Experiment gives SnS0.75Se0.25 (alloy, orthorhombic, Pnma) a smallest direct gap of 1.2 eV (film, UV-Vis transmission). We ran HSE06 on Sn4S3Se [Amm2] (on the lattice of Pb4S3Se) and found that its calculated band-gap energy is 1.17 eV.
When BaAl2Sn2O8 [P-3] is calculated with LAK, the calculated band-gap energy is 3.32 eV.
When CTe2 [Pbcn] is calculated with HSE12s, the calculated band-gap energy is 1.48 eV.
We ran mBJ on Be8CoIrAl2 [P-4m2] (at 6 GPa) and found that its calculated band-gap energy is 0.34 eV.
When C₁₀H₁₂O₈ [P-1] (pressure: 2 GPa) is calculated with HSE06+D3, the calculated band-gap energy is 4.55 eV.
When CH₇P₇O₄ [Pc] (under biaxial strain of +2% in the (100) plane) is calculated with optB86b-vdW, the calculated band-gap energy is 1.14 eV.
We ran HSE06+D3(BJ) on Ta₂MoS₅Se [Cm] (under +4.5% shear between [100] and [010]) and found that its calculated band-gap energy is 0.00 eV.
When unstrained Hf2Ge (I4/mcm) is measured, the band gap is 0 eV (metallic, no gap). We ran HSE06 on Hf₂Ge [I4/mcm] (uniaxially strained by +1% along [001]) and found that its calculated band-gap energy is 0.00 eV.
We ran HSE06+D3 on C₇H₅Br₂NO₂ [P-1] and found that its calculated band-gap energy is 3.81 eV.
When Au5Cu4Ge2Sb [P3m1] is calculated with HSE06, the calculated band-gap energy is 0.00 eV.
We ran HSE06 on Y₄BSeS₂ [Cmmm] and found that its calculated band-gap energy is 0.00 eV.
When MoPtSe₂Te₂ [P-3m1] is calculated with LDA (remark: doubtful: it relaxed to a cell whose proportions differ from the given one's by over 8%), the calculated band-gap energy is 0.00 eV.